First-principles data

[r2SCAN+rVV10] K2LiRhBr6 (P-3m1): number of 3p electrons per potassium atom in filled states = 6.0, occupied K 3p band center relative to the valence band maximum = -12.84 eV, number of 4d electrons per rhodium atom in filled states = 7.8, occupied Rh 4d band center relative to the valence band maximum = -1.93 eV, number of 4p electrons per bromine atom in filled states = 5.5, occupied Br 4p band center relative to the valence band maximum = -2.10 eV
[r2SCAN] Al1 Ir1 Rh1 Zr1 (F-43m): magnetic moment per atom = 0.1 μB/atom
[r2SCAN] Ba2PrRuO6 (Fm-3m): Curie–Weiss temperature excluding 4f moments = -248 K
[r2SCAN+U shifted to the HSE06 gap] Fe2 La1 O8 Pa1 (I-4m2): refractive index for 589 nm light polarised normal to the c axis = 2.55, refractive index along the c axis at 589 nm = 2.84
[r2SCAN] Hf1 N1 V1 (P4/nmm): ΔH_f = -1.4 eV atom⁻¹
[r2SCAN+rVV10] C2H8Br2CdN4S2 (Pnma): ΔE_hull = 68 meV per atom, cohesive energy E_c = 3.75 eV atom⁻¹, crystallographic density D_x = 2.81 g cm⁻³
[r2SCAN shifted to the HSE06 gap] In1 Mg1 Rh1 Ti1 (F-43m): optical absorption coefficient for vertical transitions at a wavelength of 589 nm = 92 per μm, ideal solar cell efficiency η (thickness L = 0.5 μm, direct absorption) = 11.3 %
[r2SCAN] Ag2 Ba3 Pt2 Zn4 (P-3m1): hyperbolic spectral bandwidth Δ(ħω) = 0.00 eV, avg. Im ε_inter for λ from 800 to 2500 nm = 26
[r2SCAN] Al5 Li1 Y6 (Cmmm): ε_1 at 633 nm = 0.47, imaginary part of the relative permittivity at 633 nm = 28
[r2SCAN] Nb3 Ti4 (I4/mmm): resistivity–mean free path product along the worst axis = 36.3 ×10⁻¹⁶ Ω m²
[r2SCAN+rVV10] In1 Sb1 Se1 (Pm): elastic constant C46 = -3.6 GPa
[r2SCAN] Ga1 La1 Ni1 Rh1 Sn1 (P4/nmm): density of electronic states at ε_F = 0.67 per eV per atom
[r2SCAN] Bi4V2O11 (Cm): ΔE_hull = 17 meV per atom, cohesive energy E_c = 4.79 eV atom⁻¹, crystallographic density D_x = 7.64 g cm⁻³, ΔE_f with SOC = -1.758 eV atom⁻¹
[r2SCAN + SOC] Cr2 Mn1 S2 Se2 (F-43m): μ₀M_spin = 0.50 T [experimental value: Cr2 Mn1 S2 Se2 (spinel, Fd-3m): saturation moment per atom 0.369 μB (1.5 K, extrapolated to zero field, magnetization)]
[r2SCAN] Co4 Ni1 Ti5 (P4/mmm): unscreened plasma frequency = 3.69 eV, RMS Fermi velocity = 3.18 ×10⁵ m/s, ρ·λ = 12.2 ×10⁻¹⁶ Ω m², lowest Drude plasma frequency = 1.44 eV, largest principal value of ω_p = 4.40 eV, ρλ product along the best axis = 8.72 ×10⁻¹⁶ Ω m²
[r2SCAN] Li1 O8 Pr1 W2 (P-1): elastic constant C24 = 10.7 GPa, elastic constant C25 = -5.7 GPa, elastic constant C26 = 1.3 GPa, elastic constant C34 = -0.1 GPa, elastic constant C35 = -6.5 GPa, elastic constant C36 = 17.4 GPa
[r2SCAN] Ni4RhCu7 (P-1): number of 3d electrons per nickel atom in filled states = 8.9, barycentre of the filled part of the Ni 3d band referenced to the Fermi energy = -1.67 eV, number of 4d electrons per rhodium atom in filled states = 8.6, barycentre of the filled part of the Rh 4d band referenced to the Fermi energy = -2.49 eV, number of 3d electrons per copper atom in filled states = 9.8, barycentre of the filled part of the Cu 3d band referenced to the Fermi energy = -2.91 eV
[r2SCAN] Sr3Ag2Sn4 (C2/m): silver electric field gradient (V_zz) = 10.4 ×10²¹ V/m², asymmetry parameter η of the Ag EFG tensor = 0.01
[r2SCAN] Ba1 Sn3 (P63/mmc): Bader volume averaged over Ba sites = 29.2 Å3, Bader volume averaged over Sn sites = 33.4 Å3
[r2SCAN] La4 Pd1 Rh3 (Pmm2): avg. Im ε_inter for λ from 800 to 2500 nm = 30
[HSE06] Ac1 Ge1 I1 Mg1 (R-3m): calculated band gap E_g = 1.3 eV
[r2SCAN] Ti6VRh5 (Immm): reflectivity at 450 nm = 45 %, reflectivity at 550 nm = 57 %, reflectivity at 633 nm = 64 %, reflectivity at 650 nm = 65 %
[r2SCAN] Ba1 O6 V2 (P-31m): bandgap pressure coefficient α_P = 17.4 meV/GPa, calculated bandgap volume deformation potential α_V = -1.48 eV, calculated a_V (lowest direct gap) = -1.02 eV, bulk modulus = 84.9 GPa [experimental value: Ba1 O6 V2 (C222): bulk modulus 50 GPa (powder X-ray diffraction in a diamond anvil cell below 4 GPa)]
[r2SCAN+rVV10] C4H10N16O8 (P-1): CBM effective mass = 7.00 m₀